DFT results

Ba2MgBi2 [Ibam, #72] | PBEsol | volume per atom 38.3 Å3/atom
PdSbF6 [Fm-3m, #225] | WC | volume per atom 18.2 Å3/atom
Au3AgIn3Sn [Pmm2, #25] | r2SCAN | volume per atom 21.3 Å3/atom
La2Ni2Zn [C2/m, #12] | r2SCAN | volume per atom 20.3 Å3/atom
Ir2Al8Ge [C2/m] | r2SCAN | volume per atom 15.5 Å3/atom
BaYTe2H [P4/mmm, #123] | PBEsol | volume per atom 30.0 Å3/atom
Sr2HfTe4 [Pbam] | r2SCAN | volume per atom 35.3 Å3/atom
TaNbVW9 [Imm2, #44] | r2SCAN+SOC | volume per atom 16.0 Å3/atom
HfTiSe4 [Pc] | HSE06 | volume per atom 21.3 Å3/atom
LaGaN2 [P3_121, #152] | r2SCAN | volume per atom 15.2 Å3/atom
YbAgGe [P-62m, #189] | HSE06 | volume per atom 21.7 Å3/atom [lab value: volume 19.81 Å³/atom (diffraction)]
YSc3Sb3Te [Amm2, #38] | PBEsol | volume per atom 25.5 Å3/atom